Computed values

LDA gives the cadmium yttrium gallium silicide Cd2Y6Ga3Si (space group I4mm) a volume of 22 Å³/atom.
PBEsol predicts that Ti6SeO5 (space group P-62m) has a volume of 11 Å³/atom.
TM predicts that the potassium copper arsenide K3Cu3As2 (space group R-3m) has a volume of 23 Å³/atom.
PET-MAD-S 1.6 (machine-learned potential) gives Li2Ba2ZrS5 (space group C2/m) (-0.5% biaxial strain in the (001) plane) a volume of 23 Å³/atom.
PBEsol predicts that the molybdenum ruthenium silicide MoRu2Si (space group P4/mmm) has a volume of 13 Å³/atom.
When CaPtGe (Pnma) is measured, the volume is 19.59 Å³/atom (diffraction). HSEsol predicts that CaPtGe (space group Imm2) has a volume of 19 Å³/atom.
r²SCAN+SOC predicts that Sc2C3N6 (space group R-3c) has a volume of 13 Å³/atom.
PET-OMAD-S (machine-learned potential) predicts that the lutetium scandium tungsten oxide Lu5ScWO12 (space group P1) has a volume of 13 Å³/atom.
PET-MAD-S 1.6 (machine-learned potential) gives Mg4Zn4S5Se3 (space group P3m1) a volume of 22 Å³/atom.
HSE06 predicts that the calcium strontium sulfide CaSr3S4 (space group Cmmm) has a volume of 26 Å³/atom.
r²SCAN+SOC predicts that TiZn5 intermetallic (space group Cmmm) has a volume of 14 Å³/atom.
BEEF-vdW predicts that Mg4ZnS2Te3 (space group Imm2) has a volume of 29 Å³/atom.